Task: estimate the r²SCAN result for YPtSb in F-43m.
Answer: hole effective mass mh* harmonically averaged over directions 0.093 m₀

Task: estimate the PBEsol result for Ge₅SSe₂Te₂ in R3m, no. 160 (biaxially strained by +2% in the (0001) plane, cell otherwise fixed).
Answer: theoretical Eg 0.4 eV

Task: estimate the PBEsol result for AgPtW in P4/nmm, no. 129 (biaxially strained by -2.4% in the (001) plane).
Answer: electronic DOS in a window of about ±0.2 eV centered on the Fermi energy 0.480 states/eV per atom, strain-induced change in total energy 23.59 meV/atom and average in-plane normal stress (+ tensile, − compressive) -9.526 GPa

Task: estimate the r²SCAN result for SSc₂Te in R3m, no. 160 (biaxially strained by +1% in the (11-20) plane) (remark: doubtful: the average over energy may be far from the value at the Fermi level itself, and can even change the other way).
Answer: electronic DOS in a window of about ±0.2 eV centered on the Fermi energy 0.224 states/eV per atom

Q: What does r2SCAN+D4 give for Al₄Ga₃La in P4/mmm, no. 123?
A: The V/N is 20 Å^3/atom.

Q: What does r²SCAN give for HfInMg₂Rh₄ in P4/mmm, no. 123 (remark: doubtful: the average over energy may be far from the value at the Fermi level itself, and can even change the other way)?
A: The electronic DOS in a window of about ±0.2 eV centered on the Fermi energy is 0.200 states/eV per atom.

Q: What does r²SCAN give for Sr6ZrO8 in Fm-3m (+1.5% uniaxial strain along [111])?
A: The strain-induced change in total energy is 1.737 meV/atom and the σ (uniaxial, tension positive) is 2.146 GPa.

Q: What does LDA give for RbAlSbH in P3m1?
A: The V/N is 25 Å^3/atom.

Q: What does rVV10 give for BiSeBr in P63mc (+1.5% biaxial strain in the (0001) plane)?
A: The strain-induced change in total energy is 2.596 meV/atom and the average in-plane normal stress (+ tensile, − compressive) is 0.846 GPa.

Task: estimate the MN12-SX result for Be in P63/mmc (+5.4% shear strain between [0001] and [11-20]).
Answer: theoretical Eg 0.0 eV
Experimentally, unstrained Be (P63/mmc) has a band gap of 0 eV (a metal, no gap).

Q: What does PBEsol give for CuF₆Pb in R-3, no. 148?
A: The formation energy per atom is -1.7 eV atom⁻¹.

Q: What does PET-MAD-S 1.6 (machine-learned potential) give for CTi₄ in Pm-3m, no. 221?
A: The largest normal-mode wavenumber at the simulation cell's Brillouin-zone center is 593.8 cm^-1.

Q: What does PBEsol give for Cu₆NZn₂ in P4/mmm, no. 123?
A: The V/N is 12 Å^3/atom.

Q: What does PBEsol give for MgMoTi₂ in P4/mmm, no. 123?
A: The ρ0λ within the basal plane is 11.84 10⁻¹⁶ Ω m², the ρ0 × λ (∥ c) is 15.44 10⁻¹⁶ Ω m², the Voigt-Reuss-Hill Poisson ratio ν_VRH is 0.337, the longitudinal wave velocity of the polycrystalline aggregate is 5.253 km/s, the transverse elastic wave velocity in the polycrystal is 2.606 km/s and the Debye temperature (elastic) is 336.8 K.

Task: estimate the HSE06 result for Hf₂S₆Se₂SnZr in Cm, no. 8 (remark: doubtful: it includes the strain energy of another functional's geometry).
Answer: formation energy per atom -1.3 eV atom⁻¹

Task: estimate the r²SCAN result for AgCuAl2 in I-4m2 (on the lattice of AgCuZn2).
Answer: phonon-induced electrical resistivity parallel to the basal plane at 300 K 8.293 uOhm cm, phonon resistivity ρph parallel to c at T = 300 K 10.64 uOhm cm, λ 0.433 and average distance an electron travels between collisions at 300 K 10.94 nm

Task: estimate the r2SCAN+rVV10 result for Fe₂O₉PbSr₃ in P-3m1, no. 164.
Answer: V/N 12 Å^3/atom

Task: estimate the PET-OMat-S (machine-learned potential) result for LiO in P4₂/mnm, no. 136 (uniaxial strain ∥ [100]: +1.6%) (remark: without LO-TO splitting).
Answer: maximum zone-center phonon frequency (no LO-TO splitting) 842 cm^-1
In experiments on unstrained LiO (P63/mmc), the highest zone-centre phonon is 788 cm⁻¹ (powder, Raman).

Q: What does HSE06 give for Al₂Co₂Ti in I4/mmm, no. 139 (at a pressure of 2 GPa) (remark: doubtful: it relaxed to a cell whose proportions differ from the given one's by over 8%; without LO-TO splitting)?
A: The maximum zone-center phonon frequency (no LO-TO splitting) is 317 cm^-1.

Q: What does HSE06 give for In₄N₅Y in I-4m2, no. 119?
A: The formation energy per atom is -0.2 eV atom⁻¹.

Task: estimate the r²SCAN result for BrCl₃CsOP in P1, no. 1 (remark: without LO-TO splitting).
Answer: maximum zone-center phonon frequency (no LO-TO splitting) 1215 cm^-1

Task: estimate the PBEsol result for wurtzite CdSe.
Answer: formation energy per atom -0.6 eV atom⁻¹
Measurements on it find a formation enthalpy of -136 kJ/mol (α (hexagonal), 298 K).

Task: estimate the PBEsol result for Ir₂O₈TaV in Immm, no. 71.
Answer: wavenumber of the lowest-lying optical phonon at the Brillouin zone centre (negative if imaginary) 43.97 cm^-1

Task: estimate the PBEsol result for AuCu₂Pd₅ in I4/mmm, no. 139 (remark: doubtful).
Answer: phonon-induced electrical resistivity parallel to the basal plane at 300 K 6.507 uOhm cm, λ 0.222 and average distance an electron travels between collisions at 300 K 15.23 nm

Q: What does r²SCAN give for ScAlO3 in P21/m (-3% biaxial strain in the (100) plane)?
A: The lattice parameter a is 5.280 Å, the cell parameter along the b axis is 3.139 Å, the c-axis length is 7.211 Å, the density ρ is 3.470 g cm⁻³, the nearest-neighbor distance averaged over all atoms is 1.834 Å and the shortest O–X distance (X in the first shell) is 1.749 Å.
In experiments on unstrained ScAlO3 (perovskite, Pnma), the density is 4.28 g/cm³.

Q: What does PBEsol give for orthorhombic LaScO3 in Pnma?
A: The largest normal-mode wavenumber at the simulation cell's Brillouin-zone center is 660.2 cm^-1.

Task: estimate the PBEsol result for CdPbSSe in P3m1, no. 156.
Answer: formation energy per atom -0.5 eV atom⁻¹

Q: What does r2SCAN+SOC give for BrCl₃Fr₆H₂ in Cm, no. 8?
A: The V/N is 43 Å^3/atom.

Q: What does r2SCAN+D3(BJ) give for BSe in R-3m, no. 166 (biaxially strained by -0.8% in the (0001) plane)?
A: The wavenumber of the lowest-lying optical phonon at the Brillouin zone centre (negative if imaginary) is 133.2 cm^-1, the Tr(κL)/3 at 300 K is 81.56 W/(m K), the κL (⊥ c, 300 K) is 120.4 W/(m K) and the κl,avg (300 K, no isotope scattering) is 170.3 W/(m K).

Q: What does HSE06 give for OS₃Si₂ in C2, no. 5?
A: The V/N is 21 Å^3/atom.

Q: What does Stillinger-Weber (force field) give for Hg₃S₂Te₂Zn in Amm2, no. 38?
A: The Debye temperature (elastic) is 178.6 K.

Task: estimate the rVV10 result for HfPtSSe₃ in P3m1, no. 156 (biaxially strained by +4.5% in the (0001) plane, cell otherwise fixed).
Answer: theoretical minimum direct band gap 0.806 eV